DFT results

[DFT (r2SCAN)] CsCl-type PtAl: DOS within ~0.2 eV of EF = 0.315 states/eV per atom
[PBE+U] monoclinic Ca₆Y₂Co₄O₁₅ (C2): magnetization M = 0.0 μ_B/atom
[revTPSS] orthorhombic HfTi₂GeO₈ (Pmmm) (remark: doubtful: it includes the strain energy of another functional's geometry): formation enthalpy = -2.8 eV atom⁻¹
[DFT (r2SCAN)] cubic Ba₂PbHfO₆ (Fm3̄m): mean atomic volume = 15 A^3/atom
[TASK] tetragonal BeZnO₂ (I4̄2d): calculated electronic band gap = 4.0 eV
[DFT (r2SCAN)] orthorhombic TaW₄Mo₃ (Cmmm), +2% uniaxial strain along [010]: first-shell Mo bond distance (max.) = 2.795 Å, average transverse strain = -0.554 %
[GW (G₀W₀@PBE)] trigonal K₂PdC₂ (P3̄m1), -2.25% biaxial strain in the (10-10) plane: calculated electronic band gap = 1.8 eV; vs measured: K2PdC2 (P-3m1): optical gap 2.55 eV (at the absorption edge's inflection point, at an unstated temperature, by diffuse reflectance, on a powder)
[vdW-DF-cx] baddeleyite-type HfO₂, -2.25% biaxial strain in the (001) plane (remark: doubtful): directional harmonic mean hole mass ⟨1/mh*⟩⁻¹ = 3.266 m_0
[DFT (LDA)] MgCdHg3ZnTe6 (P1), +2.4% uniaxial strain along [010]: elastic strain energy = 2.470 meV atom⁻¹, uniaxial normal stress (compression negative) = 1.061 GPa
[PBE+U] CrOBr, nanosheet, -1.5% biaxial strain in its plane: IP = 6.1 eV
[DFT-PBE] orthorhombic AuIn (Cmmm), at 4.5 GPa: lattice parameter a = 5.258 Å, b = 5.257 Å, length of lattice vector c = 2.920 Å, crystallographic density Dx = 12.83 g/cm³, nearest-neighbor distance averaged over all atoms = 2.920 Å, d_min(Au–first shell) = 2.920 Å
[DFT-PBEsol] monoclinic La₃AlO₆ (Pm) (remark: doubtful: it relaxed to a cell whose proportions differ from the given one's by over 8%): formation enthalpy = -3.3 eV atom⁻¹